Computed values

SevenNet-l3i5 (machine-learned potential) run on trigonal Hf2Zr2As (P-3m1, trigonal) finished: Voigt–Reuss–Hill shear modulus = 29.91 GPa, Young's modulus (Voigt–Reuss–Hill average) = 82.08 GPa, single-crystal elastic constant C11 = 123.2 GPa, single-crystal elastic constant C12 = 78.45 GPa, single-crystal elastic constant C13 = 108.7 GPa, single-crystal elastic constant C33 = 188.1 GPa
HSE06 hybrid DFT run on hexagonal HgCdSSe (P63mc, hexagonal) finished: cell length a = 4.268 angstrom, unit-cell parameter c = 13.92 angstrom, crystal density = 6.415 g cm⁻³, mean distance to the closest neighbouring atom = 2.582 angstrom
r2SCAN meta-GGA run on CsGeSbI6 (P312), at 1 GPa finished: computed direct band gap = 2.518 eV
HISS run on rhombohedral KNaNb2O6 (R3m, rhombohedral) finished: computed energy band gap = 4.4 eV
rigid-ion Morse (force field) run on MgO (Fm-3m), +2.4% biaxial strain in the (110) plane finished: volume = 10 Å³/atom [experimental value: unstrained MgO (Fm-3m): volume = 9.34 Å³/atom (296 K, diffraction)]
PET-OMat-S (machine-learned potential) run on orthorhombic WAlO4 (Cmmm, orthorhombic), -1.5% axial strain in the [001] direction (remark: doubtful: it relaxed to a cell whose proportions differ from the given one's by over 8%) finished: volume = 11 Å³/atom [experimental value: unstrained WAlO4 (C2/m): volume = 9.78 Å³/atom (diffraction)]
HISS run on tetragonal KAu2P2 (I4/mmm, tetragonal) finished: volume = 20 Å³/atom
DFT (PBEsol) run on NbCoNiAl (F-43m) finished: average DOS within approximately ±0.2 eV of the Fermi level = 0.995 states/eV per atom, mean magnitude of the group velocity on the Fermi surface = 2.135 10⁵ m/s, spin polarization near the Fermi level = -22.90 %, Voigt–Reuss–Hill shear modulus = 48.70 GPa, Young's modulus (Voigt–Reuss–Hill average) = 135.3 GPa, single-crystal elastic constant C11 = 230.6 GPa
r2SCAN meta-GGA run on rhombohedral SnGeSTe (R3m, rhombohedral), biaxially strained by +2.4% in the (0001) plane finished: E_strain = 7.521 meV/atom, half-trace of the in-plane stress tensor (compression negative) = 1.870 GPa
DFT (PBEsol) run on Mn4S3Se (Cm), on the lattice of Cd4S3Se finished: computed energy band gap = 0.3 eV
r2SCAN meta-GGA run on rhombohedral LaNi (R-3m, rhombohedral) finished: computed energy band gap = 0.0 eV [experimental value: LaNi (Cmcm): band gap = 0 eV (a metal, no gap)]
HSE06 hybrid DFT run on tetragonal Fr2LuAgI5Br (I4mm, tetragonal) finished: computed energy band gap = 3.3 eV
DFT (PBEsol) run on TiRhAs (P-62m) finished: average DOS within approximately ±0.2 eV of the Fermi level = 0.608 states/eV per atom, Voigt–Reuss–Hill shear modulus = 80.16 GPa, Young's modulus (Voigt–Reuss–Hill average) = 211.9 GPa, single-crystal elastic constant C11 = 311.0 GPa, single-crystal elastic constant C12 = 153.4 GPa, single-crystal elastic constant C13 = 146.2 GPa
DFT-LDA run on hexagonal Ti4AlN2S (P-6m2, hexagonal), keeping the Ti4AlC2S lattice finished: average DOS within approximately ±0.2 eV of the Fermi level = 0.509 states/eV per atom
PET-OMAD-S (machine-learned potential) run on Ag2GeS3 (Cc), +0.5% biaxial strain in the (010) plane finished: E_strain = 0.280 meV/atom, half-trace of the in-plane stress tensor (compression negative) = 0.414 GPa
r2SCAN meta-GGA run on InAlPSb (R3m), -3.6% biaxial strain in the (0001) plane, other dimensions held finished: mean distance to the closest neighbouring atom = 2.502 angstrom, minimum first-shell distance around Al = 2.438 angstrom, distance from Al to its farthest first-shell neighbor = 2.613 angstrom